Calculations on AlGa3N2Sb2 (Cm) (at 1.5 GPa) with DFT (PBEsol) yield a longest distance from Al to its first shell of neighbours of 1.925 Å and a change in volume of -3.701 %. Calculations on SiS2-type beryllium chloride (+1% biaxial strain parallel to (100)) with MACE-MPA-0+D3(BJ) (machine-learned potential) yield an energy relative to the unstrained cell of 0.623 meV/atom and a mean in-plane stress, positive in tension of 0.428 GPa. With DFT (r2SCAN), we obtain for HfTi2NbO8 (Imm2) a volume of 11.3 Å³ per atom. With LAK, we obtain for Ti2B (Fd-3m) (constrained to the Ti2C lattice) a density of states within about 0.4 eV of the Fermi level of 0.758 states/eV per atom. Calculations on SnPb2S3 (I4/mmm) with DFT (PBE) yield a density of 6.594 g/cm³, a mean distance to the nearest neighbour of 2.940 Å, a lattice constant a of 4.212 Å, a lattice constant c of 17.86 Å and a mean distance from the Pb site to its 6 nearest neighbours of 2.988 Å. Calculations on ordered SnGe0.5Si1.5N4 (Pm) (under uniaxial strain of -1.2% in the [001] direction) with DFT (PBE) yield a volume of 12.9 Å³ per atom. With revTPSS, we obtain for MnFe2Ni9 (P-3m1) a volume of 10.7 Å³ per atom. Calculations on Mg2Mn3O5 (C2/m) with PBE+U yield an energy of formation of -2.40 eV per atom. Experimentally, unstrained MgSiO3 (Pbca) has a volume of 10.40 Å³/atom (diffraction). With rigid-ion Morse (force field), we obtain for magnesium metasilicate (C2/m) (under uniaxial strain of +2.25% in the [010] direction) a volume of 10.2 Å³ per atom. With DFT (LDA), we obtain for Ag5F3I2 (Immm) (at 3 GPa) a volume of 17.3 Å³ per atom. When Cu (Fm-3m) is measured, the volume is 11.49 Å³/atom (180 K, diffraction). With DFT (PBEsol), we obtain for fcc copper a volume of 11.4 Å³ per atom. Calculations on InGaAlAs3 (P3m1) with DFT (PBE) (remark: doubtful: the gap is so narrow that the bands may be inverted) yield a mean electron mass of 0.03 electron masses.